PBE+U predicts that monoclinic CsMn3As5O19 (#8) has an E_f of -1.69 eV atom⁻¹. WC gives trigonal InGa2P2Sb (#156) (remark: doubtful: it includes the strain energy of another functional's geometry) an E_f of -0.12 eV atom⁻¹. r²SCAN gives trigonal Zn3S2Se (#156) a V/N of 20.6 Å3/atom. PBEsol predicts that ScGaN2 (R-3m) has a theoretical density of 5.749 g/cc and a mean nearest-neighbour (NN) spacing of 2.163 Å. HSE06 gives a nanosheet of Sn4Se4TeS3 (at the lattice parameters of Zr4Se4TeS3) an E_vac − E_CBM of 4.99 eV. HSE06@PBE gives orthorhombic Ba2LaTaO6 (#25) (under 2 GPa pressure) a theoretical band gap of 4.52 eV. PBEsol gives monoclinic IrRu3Si4 (#6) a theoretical density of 9.431 g/cc, a mean nearest-neighbour (NN) spacing of 2.429 Å, an a-axis length of 5.732 Å, a lattice constant b of 2.943 Å, a unit-cell parameter c of 6.343 Å and a β (conventional cell) of 90.25 °. PET-OMat-S (machine-learned potential) gives orthorhombic Ag3Cu2NiIn2 (#38) an incompressibility of 97 GPa. PBEsol predicts that tetragonal Cu2InAlSe4 (#82) (uniaxial [100] strain of +3%) (remark: doubtful: the gap is so narrow that the bands may be inverted) has an electron effective mass of 0.04 m0. PBE gives monoclinic ScGaO3 (#12) (under biaxial strain of +2.4% in the (010) plane, other dimensions fixed) (remark: doubtful) a total energy per atom referenced to zero strain of 13.09 meV/atom. As measured, unstrained SiO2 (P6222) has a volume of 13.23 Å³/atom (diffraction). Vashishta (force field) gives high quartz (SiO2) ((10-10) in-plane biaxial strain of -1.5%) a V/N of 13.1 Å3/atom. Measurements on BN (P-6m2) find a = 2.504, c = 6.674 Å (α-BN, graphite type). Measurements on BN (phase not stated) find a density of 2.27 g/cm³ (theoretical full density, non-cubic form). r²SCAN+rVV10 gives hexagonal BN (#187) an a-axis length of 2.500 Å, a theoretical density of 2.340 g/cc and a mean nearest-neighbour (NN) spacing of 1.444 Å. r²SCAN predicts that monoclinic Cd3ZnSe4 (#6) has an a-axis length of 6.964 Å, a lattice constant b of 4.239 Å, a unit-cell parameter c of 7.390 Å, a theoretical density of 5.469 g/cc, a mean nearest-neighbour (NN) spacing of 2.557 Å and a β (conventional cell) of 90.07 °. PET-OMAD-S (machine-learned potential) predicts that orthorhombic Y2Re4SiGeC2 (#38) (under 6 GPa pressure) has a V/N of 15.1 Å3/atom. PBEsol gives tetragonal Cd5S3Se2 (#119) a mh* (harmonic average over directions) of 0.226 m0, a modulus of rigidity (Hill average) of 16.64 GPa, a VRH-averaged elastic modulus E of 45.52 GPa, a C11 of 85.75 GPa and a C12 of 36.07 GPa. MACE-MPA-0 (machine-learned potential) gives orthorhombic Ti2NbCo8Cu (#25) (under biaxial strain of +2% in the (001) plane, other dimensions fixed) a total energy per atom referenced to zero strain of 12.53 meV/atom and a mean biaxial stress (tension positive) of 7.675 GPa. r²SCAN predicts that ZrTi3Si8 (Amm2) (+1.6% uniaxial strain along [010], other dimensions held) has an electronic DOS in a window of about ±0.4 eV centered on the Fermi energy of 0.277 states/eV per atom, a total energy per atom referenced to zero strain of 2.986 meV/atom and a uniaxial stress (+ tensile, − compressive) of 4.239 GPa. PBEsol gives a sheet of WTe2 an E_vac − E_VBM of 4.76 eV. MACE-MPA-0 (machine-learned potential) predicts that monoclinic Ge2Sb2SeTe4 (#8) has a V/N of 32.0 Å3/atom. PBE gives monoclinic PtAgCu4 (#6) a V/N of 13.5 Å3/atom. PET-OMat-S (machine-learned potential) predicts that Ir2TlSi2 (P-3m1) has a V/N of 17.4 Å3/atom. When V (Im-3m) is measured, the plasma energy is 5.16 eV (Drude fit by eye to infrared optical constants). PBEsol predicts that cubic V (#229) has an electronic DOS in a window of about ±0.2 eV centered on the Fermi energy of 1.732 states/eV per atom, a Fermi-surface average of vF of 4.037 10⁵ m/s, an unscreened plasma energy averaged over polarisation directions of 8.316 eV and a bulk resistivity × MFP, directional mean of 3.405 10⁻¹⁶ Ω m². PBE gives trigonal SnSi5C4Ge2 (#156) (under biaxial strain of +3% in the (10-10) plane, other dimensions fixed) (remark: doubtful) a total energy per atom referenced to zero strain of 23.78 meV/atom. r²SCAN predicts that orthorhombic Ga3AlAs3Sb (#25) has a V/N of 24.3 Å3/atom.